First-principles data

With PET-MAD-S 1.6 (machine-learned potential), we obtain for BaPd₂PAs (P4mm) a volume of 21.6 Å³/atom.
With MACE-MPA-0 (machine-learned potential), we obtain for BaSrTi2O6 (Pm) a volume of 12.9 Å³/atom.
With PET-OMAD-S (machine-learned potential), we obtain for ordered AlP₀.₅As₀.₅ (Pmn2₁) (+1.6% isotropic strain within the (001) plane) a volume of 22.1 Å³/atom.
With PBEsol, we obtain for IrCo₂ (P3̄m1) a volume of 11.9 Å³/atom.
Calculations on LiOsSn₂O₆ (Fm3̄m) with r²SCAN yield a volume of 11.9 Å³/atom.
Calculations on CaCd₂P₂ (P3̄m1) (+1% isotropic strain within the (0001) plane) with PET-OMat-S (machine-learned potential) yield a volume of 23.1 Å³/atom. Measurements on unstrained CaCd2P2 (P-3m1) find a volume of 22.28 Å³/atom (diffraction).
With MACE-MPA-0 (machine-learned potential), we obtain for Au₂PbSnO₄ (P3̄m1) (external pressure of 5 GPa) a volume of 16.2 Å³/atom.
With r2SCAN+D3(BJ), we obtain for AlB₃N₃P (Pmm2) a volume of 11.4 Å³/atom.